DFT results

With DFT-r2SCAN, we obtain for GdCu2Si2 [I4/mmm, #139] a volume of 15.8 Å³ per atom. In the lab, it shows a volume of 15.37 Å³/atom (diffraction).